Calculated properties

Ce2Te4O11Cl2 (P-1); r²SCAN; volume: 19.1 Å³ per atom [observed: volume = 18.24 Å³/atom (100 K, diffraction)]
C16H17NO5S (P-1); r2SCAN+rVV10; field gradient Vzz (N): -8.56 ×10²¹ V/m²; field gradient's asymmetry (N): 0.15; quadrupole coupling size (N): 4.23 MHz; highest NQR line (N): 3.33 MHz; field gradient Vzz (S): -18.9 ×10²¹ V/m²; field gradient's asymmetry (S): 0.29